First-principles data

WC predicts that Pd3Ga (Pm-3m) has a second-order elastic constant C44 of 81.90 GPa, a Poisson's ratio from the Hill-averaged bulk and shear moduli of 0.375, a polycrystalline longitudinal elastic wave velocity vl of 4.826 km s⁻¹, a S-wave velocity of the polycrystalline material of 2.155 km s⁻¹ and an elastic-constant Debye temperature TD of 297.2 K.
DFT-PBEsol gives Ni3Ag7 (C2/m) a formation enthalpy of 0.19 eV atom⁻¹.
DFT-r2SCAN gives ScSnF5 (Immm) a V/N of 17.3 A^3/atom.
WC gives VTaMoIr (F-43m) a formation enthalpy of -0.33 eV atom⁻¹.
DFT-HSE06 predicts that copper germanium selenide (Cc) (remark: doubtful: it includes the strain energy of another functional's geometry) has a formation enthalpy of -0.35 eV atom⁻¹. As measured, it has a formation enthalpy of -173.9 kJ/mol (powder, 298 K, EMF with a solid Cu+ electrolyte).
DFT-HSE06 predicts that Y3Zn4Al2 (C2/m) has a formation enthalpy of -0.49 eV atom⁻¹.
DFT-PBEsol gives YRu (Pm-3m) a bulk modulus B of 124 GPa.
DFT-r2SCAN predicts that CoCuAl3 (I4mm) has an electronic density of states near the Fermi level (within about 0.2 eV) of 0.541 states/eV per atom.
MS1 predicts that C2H4N2Se2 (P21/c) (remark: doubtful: it includes the strain energy of another functional's geometry) has a formation enthalpy of 0.14 eV atom⁻¹.
r2SCAN+D3(BJ) predicts that C10H12N2O4 (P-1) has a hole eff. mass (directional harmonic avg.) of 1.868 m_0.
DFT-r2SCAN gives ordered In0.4Al0.6P (R3m) (+1.5% biaxial strain in the (10-10) plane, other dimensions held) an average nearest-neighbour interatomic distance of 2.433 angstrom, a shortest center-to-vertex distance in the P coordination polyhedron of 2.380 angstrom and a longest P bond length in the first coordination shell of 2.592 angstrom.
r2SCAN+D3(BJ) gives C4H6N6Se3 (C2/c) a V/N of 12.5 A^3/atom.
SevenNet-0 (machine-learned potential) predicts that zinc metasilicate (Amm2) has a bulk modulus B of 98 GPa. In experiments on ZnSiO3 (clinopyroxene P21/c), the bulk modulus is 68 GPa (high-pressure phase).
TPSS predicts that copper(II) molybdate (C2/c) has a magnetization M of 0.17 μB per atom.
sX-LDA predicts that Li2MgCdP2 (P-4m2) has a theoretical min. direct gap of 1.820 eV and a hole eff. mass (directional harmonic avg.) of 0.288 m_0.
rev-vdW-DF2 predicts that Mn2Cl2BrI (Cm) (spins 120° spiral) has a maximum local spin moment of 4.397 μB and a relative total energy (ferromagnetic start = 0) of -21.73 meV per Mn atom.
evGW0@r2SCAN predicts that ordered Sr2Mg0.5Zn0.5Sb2 (Cm) (+1.5% biaxial strain in the (001) plane) has a theoretical min. direct gap of 1.431 eV.
DFT-HSE06 predicts that InGaZnO4 (R3m) (+3% biaxial strain in the (11-20) plane, other dimensions held) has a theoretical energy band gap of 2.59 eV. When unstrained InGaZnO4 (R-3m) is measured, the band gap is 3.27 eV (powder, optical gap).
PET-MAD-S 1.6+D3(BJ) (machine-learned potential) predicts that C4H6Cl10Ge4 (P-1) (remark: without LO-TO splitting) has a highest phonon wavenumber at q = 0 (without LO–TO splitting) of 3089 cm-1.
DFT-PBEsol gives Lu2CuO4 (I4/mmm) (on the lattice of La2CuO4) an electronic density of states near the Fermi level (within about 0.2 eV) of 0.107 states/eV per atom.
DFT-r2SCAN gives Pd2CuGe (Fm-3m) a density of 10.41 g/cm³, an average nearest-neighbour interatomic distance of 2.625 angstrom, an a of 6.062 angstrom and an average Ge-site bond length (8 nearest neighbors) of 2.625 angstrom.
DFT-r2SCAN gives Cu2TeS (Cmc21) (on the lattice of Ag2TeS) (remark: doubtful: a control may not isolate what it is meant to, or may not be quite as described) an electronic density of states near the Fermi level (within about 0.2 eV) of 0.102 states/eV per atom.
rev-vdW-DF2 gives NTe (Cmcm) (started as Cmcm) (remark: doubtful: two programs disagree under rev-vdW-DF2) a formation enthalpy of 0.81 eV atom⁻¹.
DFT (LDA) predicts that In3S4 (C2/m) has an electronic density of states near the Fermi level (within about 0.2 eV) of 0.182 states/eV per atom.